| formula | space group | system | method | remark | highest-frequency Γ mode without LO–TO splitting [cm^-1] | measured |
|---|---|---|---|---|---|---|
| half-Heusler ZnLiN | - | - | PW91 | without LO-TO splitting | 462 | - |
| tetragonal Al3Ag | P4/mmm | - | EAM (force field) | without LO-TO splitting | 280 | - |
| AlB2-type MoB2 | - | -3% biaxial strain in the (0001) plane, other dimensions held | GGA-PBEsol | without LO-TO splitting | 991 | - |
| tetragonal GaLaSrO4 | I4mm | - | GGA-PBEsol | without LO-TO splitting | 648 | GaLaSrO4 (alloy, I4/mmm): highest zone-centre phonon 663.2 cm⁻¹ (300 K, infrared reflectance fit) |
| orthorhombic Ag2Mg | Immm | -0.75% uniaxial strain along [001] | LDA | without LO-TO splitting | 240 | - |
| cubic TaKO3 | - | - | r²SCAN | without LO-TO splitting | 520 | highest zone-centre phonon 543 cm⁻¹ (powder, 300 K, infrared reflectivity) |
| orthorhombic B3P2N | Cmc2_1 | - | GFN1-xTB (tight binding) | without LO-TO splitting | 906 | - |
| orthorhombic Al6NbTi | Cmmm | -1.5% uniaxial strain along [100], other dimensions held | GGA-PBE | without LO-TO splitting | 397 | - |
| double perovskite NbYBa2O6 | - | - | r²SCAN | without LO-TO splitting | 808 | highest zone-centre phonon 806 cm⁻¹ (powder, Raman) |
| tetragonal TiPbO3 | - | - | GGA-PBE | without LO-TO splitting | 750 | highest zone-centre phonon 794 cm⁻¹ (tetragonal, single crystal, A1(LO3) mode, Raman) |
| tetragonal SnRuSr2O6 | P4/mmm | - | MACE-MPA-0 (machine-learned potential) | not the ground state; without LO-TO splitting | 724 | - |
| orthorhombic Mg3SSeTe | Imm2 | - | PET-OMat-S (machine-learned potential) | without LO-TO splitting | 322 | - |
| orthorhombic GaIn2P2As | Imm2 | - | GGA-PBEsol | without LO-TO splitting | 352 | - |
| InGaAlSb3 | P3m1 | +0.5% biaxial strain in the (0001) plane | GGA-PBE | without LO-TO splitting | 301 | - |
| trigonal MgSiAs2 | P3m1 | - | AM05 | without LO-TO splitting | 428 | - |
| cubic CdRbF3 | Pm-3m | on the lattice of CsCdF3 | PBE+D4 | without LO-TO splitting | 362 | - |
| wurtzite InP | P63mc | - | PET-OMat-S (machine-learned potential) | without LO-TO splitting | 312 | InP (zinc blende, F-43m): highest zone-centre phonon 302 cm⁻¹ (confocal micro-Raman) |
| NaLaZr2O6 | P4/mmm | - | MACE-MPA-0 (machine-learned potential) | without LO-TO splitting | 772 | - |
| rhombohedral CoAgO2 | R-3m | +1.5% uniaxial strain along [0001], other dimensions held | GGA-PBEsol | without LO-TO splitting | 604 | - |
| trigonal GaInNSb | P3m1 | - | PET-OMat-S (machine-learned potential) | without LO-TO splitting | 496 | - |
| monoclinic Mg2GeSiN4 | P2_1 | - | GGA-PBEsol | without LO-TO splitting | 898 | - |
| TaTi3Si4 | Pmmm | - | PET-OMat-S (machine-learned potential) | without LO-TO splitting | 381 | - |
| hexagonal AlInO3 | P6_3/mmc | - | GGA-PBEsol | without LO-TO splitting | 760 | - |
| ZrS2 | - | sheet, +1.5% uniaxial strain along a shortest lattice vector | GFN1-xTB (tight binding) | without LO-TO splitting | 279 | - |